{"formula": "GaB4As4Sb", "sg": "I-4", "xc": "HSE06", "cell volume per atom [Å³ per atom]": 16.0}
{"formula": "Ru3Co3Ge2Si4", "sg": "Amm2, No. 38", "case": "neutral vacant Ru site (Va_Ru) (next to 2 Co, 4 Ge, 4 Ru and 4 Si), 36-atom cell", "xc": "AM05", "electronic density of states near the Fermi level (within about 0.4 eV) [states/eV per atom]": 0.573, "electron spin polarization in an energy window around EF [%]": 1.13, "total spin magnetic moment of the cell [μB]": 4.357, "maximum spin magnetic moment on a single atom [μB]": 0.584}
{"formula": "Al5PSb4", "sg": "I-4, No. 82", "case": "neutral vacant P site (Va_P), 40-atom cell, from the pure elements", "xc": "PBEsol", "remark": "doubtful: the cell's symmetry or starting geometry may have kept it from a lower structure", "E_form [eV]": 3.69}
{"formula": "Sr4Ag", "sg": "Fdd2, No. 43", "case": "(110) surface, 10.4 Å film", "xc": "r2SCAN", "calculated E_gap [eV]": 0.00}
{"formula": "Ta5GaSi2", "sg": "I4/mcm", "case": "neutral Ta vacancy (4-fold site), 32-atom cell", "xc": "PBEsol", "electronic density of states near the Fermi level (within about 0.4 eV) [states/eV per atom]": 0.414}
{"formula": "TiTe", "sg": "P4/nmm, No. 129", "case": "freestanding sheet, 4 layers", "xc": "HISS", "calculated E_gap [eV]": 0.00}
{"formula": "Fr2TlRhF6", "sg": "Fm-3m, No. 225", "case": "(110) surface, 6.5 Å film", "xc": "HSE06", "avg. NN distance rNN [Å]": 2.230, "film thickness (nucleus to nucleus) [Å]": 5.108, "shortest interatomic distance [Å]": 1.945}
{"formula": "triclinic La2W2O9", "case": "Bi at the W position (Bi_W) (5-fold site), 1 in 4", "xc": "r2SCAN", "remark": "doubtful", "calculated max. energy gap near EF [eV]": 1.415}
{"formula": "In3PAs2", "sg": "Imm2, No. 44", "case": "(100) surface, 4.3 Å film", "xc": "PBEsol", "conduction band minimum below the vacuum level [eV]": 3.62}
{"formula": "Hf2WGa2", "sg": "P4/mbm, No. 127", "case": "(100) surface, 13.8 Å film", "xc": "PBEsol", "work function Φ [eV]": 4.13}
{"formula": "Zr3VS8", "sg": "R-3m", "case": "sheet, 1 layer", "xc": "r²SCAN+rVV10", "cleavage energy [J/m^2]": 0.27}
{"formula": "Ti8Al", "sg": "I4/mmm", "case": "Ta substituting for Ti (next to 2 Al and 10 Ti), 1 in 24", "xc": "HSE06", "substitution energy [eV]": 0.07}
{"formula": "TiTaSb", "sg": "I4/mmm, No. 139", "case": "(001) surface, 7.1 Å film", "xc": "r2SCAN", "E_surf [J/m^2]": 0.79}
{"formula": "Pd2ZnIn2", "case": "film, in (100) orientation,, about 10 Å thick (on the ordered crystal's own axes)", "xc": "HSE06", "work function Φ [eV]": 4.43}
{"formula": "CaIrAu", "sg": "Imma", "xc": "HSE06", "calculated E_gap [eV]": 0.00}
{"formula": "Cd2Zn3S4Se", "sg": "I-4m2, No. 119", "case": "(100) surface, 7.9 Å film", "xc": "AM05", "calculated minimum direct band gap [eV]": 2.145}
{"formula": "HgTl", "sg": "Pm-3m, No. 221", "xc": "SG4", "cell volume per atom [Å³ per atom]": 26.2, "expt.": "volume = 25.64 Å³/atom (diffraction)"}
{"formula": "BaRh2GaAs", "sg": "I4mm, No. 107", "xc": "SevenNet-0 (machine-learned potential)", "remark": "without LO-TO splitting", "highest phonon wavenumber at q = 0 (without LO–TO splitting) [1/cm]": 224}
{"formula": "Cd2In2O5", "sg": "R3m, No. 160", "xc": "PBEsol", "enthalpy of formation [eV/atom]": -1.32}
{"formula": "Pd3Au12In", "sg": "P4/mmm, No. 123", "case": "neutral vacant Pd site (Va_Pd) (site 2 of 2), 32-atom cell, from the pure elements", "xc": "r²SCAN+SOC", "remark": "doubtful: it includes the strain energy of another functional's geometry", "E_form [eV]": 0.80}
{"formula": "BaRuO4F", "sg": "C2/m, No. 12", "case": "neutral vacant F site (Va_F), 28-atom cell", "xc": "r²SCAN+rVV10", "total spin magnetic moment of the cell [μB]": 5, "maximum spin magnetic moment on a single atom [μB]": 0.564}
{"formula": "K2SrZn2Se4", "sg": "C2/m, No. 12", "xc": "PBEsol+D3(BJ)", "remark": "doubtful: it includes the strain energy of another functional's geometry", "enthalpy of formation [eV/atom]": -1.17}
{"formula": "BaAu3Si", "sg": "I4mm", "case": "(100) surface, 9.3 Å film", "xc": "r2SCAN", "electronic density of states near the Fermi level (within about 0.2 eV) [states/eV per atom]": 0.497}
{"formula": "Zr4Ru", "sg": "I4/m, No. 87", "case": "(100) surface, 11.7 Å film", "xc": "r²SCAN+SOC", "remark": "doubtful: it includes the strain energy of another functional's geometry", "E_surf [J/m^2]": 2.01}